DFT results

Calculations on trigonal CaLi2Te2 (P-3m1) with r2SCANh yield an energy of formation of -1.5 eV per atom. Calculations on Ge5As4P25 (C2) with HSE06 yield a computed least direct gap of 0.85 eV and a computed band gap with spin-orbit coupling of 0.85 eV. With r2SCAN, we obtain for tetragonal Cs2O (caesium oxide) (P42/mnm) a net moment of 0.0 μB per atom. With r2SCAN, we obtain for trigonal Nd2CaNS2 (P-3m1) a bulk modulus of 94 GPa. Calculations on hexagonal TiBr2 (titanium dibromide) (P63/mmc) with HSE06+D3 yield a largest atomic moment of 1.40 μB, a magnetisation of 0.00 T and a lead of parallel spins over the best other order of -169 meV per magnetic atom. With phonons at Γ and the response to a field (r2SCAN+rVV10), we obtain for orthorhombic PtRh3Y3LaSbTe3 (Amm2) (temperature: 600, bands: hse06, carriers: holes, doping: 19) a static permittivity, as AMSET was given it of 20.4 and a polar phonon's effective energy of 21 meV. With Boltzmann equation in PET-OMat, on a structure that the potential relaxed and DFT didn't, we obtain for monoclinic Hf7CeO16 (P2) (temperature: 300) a mean lattice thermal conductivity at 300 K by the Boltzmann equation in a learned potential of 6.24 W/(m K), a lattice thermal conductivity in its best direction at 300 K by the Boltzmann equation in a learned potential of 7.71 W/(m K), a lattice thermal conductivity in its worst direction at 300 K by the Boltzmann equation in a learned potential of 3.93 W/(m K), a ratio of the best direction's lattice thermal conductivity to the worst's at 300 K by the Boltzmann equation in a learned potential of 1.96, a mean lattice thermal conductivity with one isotope of each element at 300 K by the Boltzmann equation in a learned potential of 6.26 W/(m K) and a mean width of the phonons, as a share of their frequency, at 300 K by the Boltzmann equation in a learned potential of 1.83 %. In the lab, NiTiO3 (R-3) shows a volume of 10.11 Å³/atom (diffraction). With r2SCAN+U, we obtain for ilmenite nickel(II) titanate a volume of 10 Å³ per atom.